Computed values

| formula | space group | expt. | theory | remark | atomic volume [Å3/atom] |
|---|---|---|---|---|---|
| ZnPdHo2 | No. 123 | - | SevenNet-l3i5 (machine-learned potential) | - | 22.0 |
| TaCu2LiSe4 | No. 111 | - | DFT-HSE06 | - | 25.8 |
| PbCoIrMn | No. 44 | - | HSE12s | - | 16.3 |
| Zn6TaTi2 | No. 191 | - | r2SCAN+SOC | - | 14.9 |
| Al4Ni2HfY | No. 38 | - | PET-OMat-S (machine-learned potential) | - | 16.5 |
| Sc2SbSe | No. 59 | - | PET-MAD-S 1.6 (machine-learned potential) | - | 23.4 |
| SnFeAg2S4 | No. 31 | SnFeAg2S4 (I-42m): volume = 22.57 Å³/atom (diffraction) | PET-OMat-S (machine-learned potential) | not the ground state | 23.2 |
| Pt2S3Te | No. 1 | - | rVV10 | - | 21.0 |
| PtZrSe4 | No. 12 | - | rVV10 | - | 24.8 |
| TaPtSi | Pnma | - | r2SCAN+SOC | - | 15.0 |
| CaSr3Ge2O8 | No. 38 | - | DFT-r2SCAN | - | 12.7 |
| RuCs4O4 | No. 87 | - | r2SCAN+D3(BJ)-ATM | not the ground state | 24.2 |
| PtTi2Si2 | No. 127 | - | PET-MAD-S 1.6 (machine-learned potential) | - | 14.8 |
| In6NP4As | No. 146 | - | GFN1-xTB (tight binding) | - | 24.9 |
| Mn2KRbCl6 | No. 65 | - | BLYP | - | 26.7 |
| ZrIn2F6 | No. 12 | - | DFT-HSE06 | - | 21.2 |